Simulation summary

## Co$_4$TaSc$_3$ (space group P4/mmm), point defect Ru$_{Co}$ (8-fold site), 1/16 substitution
PBEsol results
remark: doubtful
mean density of states in a window of roughly ±0.4 eV centred on E$_F$: 0.723 states/eV per atom
net spin magnetisation per cell: 5.019 μ_B
largest atomic spin magnetic moment: 0.567 μ_B

## Au$_4$PtY$_5$ (space group P4/mmm)
r²SCAN results
formation energy per atom: -1.01 eV per atom

## NbYN$_2$ (space group Pnma)
PBEsol results
lowest optical-branch frequency at the BZ center (negative for an imaginary mode): 115.5 cm-1

## Fe$_2$SrBaO$_6$ (space group P4/mmm), neutral point defect V$_{Sr}$, 40-atom supercell, referenced to the pure elements
r²SCAN results
formation energy: 9.47 eV

## CoRu$_5$Nb$_3$Ta (space group Cm)
PET-OMat-S (machine-learned potential) results
S-wave velocity of the polycrystalline material: 2.888 km s⁻¹
Debye temperature from elastic wave velocities: 387.9 K

## Ga$_4$NAs$_2$Sb (space group I-4), point defect O$_{N}$, 1/4 substitution
HSE06 results
remark: doubtful: it includes the strain energy of another functional's geometry
substitution energy: -1.40 eV

## Al$_3$Ga$_3$In$_2$P$_8$ (space group Pm), point defect Ti$_{Al}$ (site 2 of 3), 1/6 substitution
HSE06 results
remark: doubtful: it includes the strain energy of another functional's geometry
substitution energy: 0.54 eV

## RhPO5 (space group C2/c), neutral P interstitial, 28-atom cell
r²SCAN-L results
mean density of states in a window of roughly ±0.4 eV centred on E$_F$: 0.263 states/eV per atom
DOS spin polarization near E$_F$: -5.76 %
net spin magnetisation per cell: 0.995 μ_B
largest atomic spin magnetic moment: 0.483 μ_B

## Rb$_2$O (rubidium(I) oxide) (space group R-3m), (11-20) face, 6.3 Å thick film
HSE06 results
remark: doubtful: the cells may differ in a second way, such as a distortion that only some of them made, so their differences needn't come from the stated change
calculated direct gap E$_g$,dir: 1.225 eV

## SnSiGe2 (space group Pmc21), (010) surface, 7.1 Å film, hydrogen-capped
r²SCAN results
CBM depth below vacuum: 3.65 eV

## Ti$_2$Hf$_5$C$_7$ (space group P-1), point defect Zr$_{Hf}$ (site 3 of 3), 1/10 substitution
MS-PBEl results
remark: doubtful: it includes the strain energy of another functional's geometry
substitution energy: 0.18 eV

## corundum-type diindium trisulfide
HSE06 results
average volume per atom: 22.1 Å^3/atom
experiment: volume = 21.83 Å³/atom (diffraction)

## ZnLa$_2$Si (space group P2$_1$/m), (010) face, 4.1 Å thick film
PBEsol results
work function φ: 2.55 eV

## Ga$_2$InBa$_5$ (space group I4/mcm), neutral point defect Ar$_{i}$, periodic cell with 32 atoms
TM results
mean density of states in a window of roughly ±0.4 eV centred on E$_F$: 1.105 states/eV per atom

## AcBr2I (space group Cmcm), (110) surface, 8.9 Å film
LDA results
remark: doubtful: it includes the strain energy of another functional's geometry
specific surface energy: 0.48 J/m2

## AlCoGe (space group P4/nmm), (100) face, 11.7 Å thick film
LDA results
remark: doubtful: the differences between the cells may be largely numerical noise or rounding
work function φ: 4.76 eV

## Au$_4$Pd$_2$Ca (space group I4/mmm)
r²SCAN-L results
mean density of states in a window of roughly ±0.4 eV centred on E$_F$: 0.368 states/eV per atom

## Zn$_6$Pd$_5$ (space group C2/m)
r²SCAN+D3(BJ) results
formation energy per atom: -0.52 eV per atom

## NiBa$_3$O$_4$ (space group R-3c), point defect Ge$_{Ni}$, 1/4 substitution
r²SCAN+rVV10 results
net spin magnetisation per cell: 6 μ_B
largest atomic spin magnetic moment: 1.403 μ_B

## SnCaBr$_4$ (space group C2/m), neutral point defect V$_{Ca}$, periodic cell with 36 atoms
r²SCAN0 results
calculated E$_{LUMO}$ − E$_{HOMO}$: 1.937 eV

## TiSi3C4 (space group Cm)
PBEsol results
S-wave velocity of the polycrystalline material: 5.739 km s⁻¹
Debye temperature from elastic wave velocities: 855.8 K

## Al$_7$Cd$_2$GeAs$_8$S$_2$ (space group Cm), far configuration
LDA results
remark: doubtful
net spin magnetisation per cell: 0.159 μ_B
largest atomic spin magnetic moment: 0.040 μ_B

## Lu2ZrTiO7 (space group Imma)
optB88-vdW results
remark: doubtful: it includes the strain energy of another functional's geometry
mixing energy relative to Lu$_2$Ti$_2$O$_7$ and Lu$_2$Zr$_2$O$_7$ in the Fd-3m structure: 1.874 meV/atom

## Y3Ru3Ga8 (space group C2/m), Cu substituting for Ru (4-fold site), 1 in 6
r²SCAN+rVV10 results
mean density of states in a window of roughly ±0.4 eV centred on E$_F$: 0.476 states/eV per atom